Pt2Mo-type Ni₂V (Immm) by PBEsol → lattice constant a 2.492 Å, lattice constant b 3.523 Å, lattice constant c 7.502 Å, density 8.490 g/cm³, mean distance to the nearest neighbour 2.487 Å, shortest distance from Ni to its first shell of neighbours 2.485 Å [expt.: a = 2.559, b = 3.549, c = 7.641 Å (diffraction, on the paper's own axes)]
orthorhombic Co₅Ir (Amm2), under 3 GPa pressure by PBE → lattice constant a 4.076 Å, lattice constant b 2.567 Å, lattice constant c 13.10 Å, density 11.80 g/cm³, mean distance to the nearest neighbour 2.477 Å, shortest distance from Ir to its first shell of neighbours 2.524 Å
LaBiAl2O6 (I-42m), +3.6% biaxial strain in the (001) plane by r2SCAN → lattice constant a 5.517 Å, lattice constant c 7.408 Å, density 7.333 g/cm³, mean distance to the nearest neighbour 2.027 Å, shortest distance from O to its first shell of neighbours 1.852 Å, longest distance from O to its first shell of neighbours 1.973 Å
tetragonal AgF₂Li (I4₁/amd) by LDA → lattice constant a 4.496 Å, lattice constant c 8.893 Å, density 5.647 g/cm³, mean distance to the nearest neighbour 1.958 Å
C14 Ru₂Sc by r2SCAN → lattice constant a 5.100 Å, lattice constant c 8.630 Å, density 8.444 g/cm³, mean distance to the nearest neighbour 2.673 Å, shortest distance from Ru to its first shell of neighbours 2.469 Å, longest distance from Ru to its first shell of neighbours 2.639 Å [expt.: a = 5.195, c = 8.525 Å (MgZn2 type (C14))]
rhombohedral C₄HfNb₂V (R3m), +1% (0001) biaxial strain by PBE → lattice constant a 3.183 Å, lattice constant c 30.50 Å, density 8.626 g/cm³, mean distance to the nearest neighbour 2.215 Å, shortest distance from Nb to its first shell of neighbours 2.233 Å, longest distance from Nb to its first shell of neighbours 2.254 Å
cubic ordered Ta₀.₇₅Nb₀.₂₅C (Pm3̄m) by PBE → lattice constant a 4.480 Å, density 12.62 g/cm³, mean distance to the nearest neighbour 2.240 Å
rhombohedral CsPt₂Se₃ (R3̄m), under 6 GPa pressure by PBE → lattice constant a 7.339 Å, lattice constant c 19.47 Å, density 8.338 g/cm³, mean distance to the nearest neighbour 2.603 Å, shortest distance from Pt to its first shell of neighbours 2.444 Å, longest distance from Pt to its first shell of neighbours 2.526 Å
Li (Fm-3m) by PBEsol → lattice constant a 4.325 Å, density 0.570 g/cm³, mean distance to the nearest neighbour 3.058 Å, shortest distance from Li to another atom 3.058 Å [expt.: a = 4.388 Å (γ, cF4, cold worked below 72 K), density 0.5445 g/cm³ (ccp, 78 K)]
Sb4Se3Te3 (Pm) by PBE+D3(BJ) → lattice constant a 11.66 Å, lattice constant b 4.104 Å, lattice constant c 12.21 Å, density 6.290 g/cm³, mean distance to the nearest neighbour 2.774 Å, β of the conventional cell 90.17 °
tetragonal K₄Mn₂O₅Rb₂ (P4₂/mnm) by PBE+U → lattice constant a 6.925 Å, lattice constant c 12.22 Å
tetragonal As₂O₉PbSb₂ (I4/mmm), under 2.5 GPa pressure by PBE → lattice constant a 4.088 Å, lattice constant c 25.14 Å, density 5.885 g/cm³, mean distance to the nearest neighbour 2.009 Å, shortest distance from O to its first shell of neighbours 1.726 Å, longest distance from O to its first shell of neighbours 2.108 Å
Ni2GeSi (Pmc21) by PBEsol → lattice constant a 3.428 Å, lattice constant b 5.630 Å, lattice constant c 5.183 Å, density 7.241 g/cm³, mean distance to the nearest neighbour 2.293 Å
CsCl-type InRh by PBE → lattice constant a 3.238 Å, density 10.65 g/cm³, mean distance to the nearest neighbour 2.804 Å [expt.: a = 3.2 Å (CsCl type (B2))]
tetragonal ordered KTa₀.₅Nb₀.₅O₃ (P4mm) by PBEsol → lattice constant a 5.632 Å, lattice constant c 4.015 Å, density 5.842 g/cm³, mean distance to the nearest neighbour 2.121 Å, shortest distance from Nb to another atom 1.877 Å
rhombohedral C₃N₄Ti₇ (R3m) by r2SCAN → lattice constant a 3.020 Å, lattice constant c 51.88 Å, density 5.192 g/cm³, mean distance to the nearest neighbour 2.125 Å, shortest distance from Ti to its first shell of neighbours 2.110 Å, longest distance from Ti to its first shell of neighbours 2.168 Å